DFT results

1. RuNiSi4 in C2/m: LDA D(E) averaged from about 0.4 eV below to about 0.4 eV above EF 0.262 states/eV per atom
2. 2H-aluminum monophosphide: r2SCAN calculated Eg (direct) 2.930 eV; vs observed: AlP (zincblende, F-43m): smallest direct gap = 3.62 eV (300 K, excitonic gap, photoluminescence)
3. ScN (scandium(III) nitride) in P6_3mc, in the unit cell of InN: r2SCAN (remark: without LO-TO splitting) maximum zone-center phonon frequency (no LO-TO splitting) 537 1/cm; vs observed: ScN (Fm-3m): highest zone-centre phonon = 340.7 cm⁻¹ (film, spectroscopic ellipsometry)
4. Hf1 Ni2 Si2 in I4/mmm: PBEsol unit-cell parameter a 3.711 Å, c-axis length 9.604 Å, ρ 8.840 g/cm³, avg. NN distance rNN 2.365 Å, minimum first-shell distance around Hf 2.863 Å, largest Hf–ligand distance in the first coordination shell 3.034 Å
5. L12 TiZn3, in the unit cell of VZn3: PET-OMat-S (machine-learned potential) (remark: without LO-TO splitting) maximum zone-center phonon frequency (no LO-TO splitting) 280 1/cm
6. Si3 Sr5 in I4/mcm, (001) in-plane biaxial strain of +0.5%: PBE calculated band gap 0.0 eV
7. Al1 Bi1 O4 in P3_221: MACE-MPA-0 (machine-learned potential) volume per atom 16 Å3/atom
8. As1 I1 Pb2 in Amm2, at p = 1 GPa: WC (remark: doubtful: the gap is so narrow that the bands may be crossed or inverted) calculated Eg (direct) 0.321 eV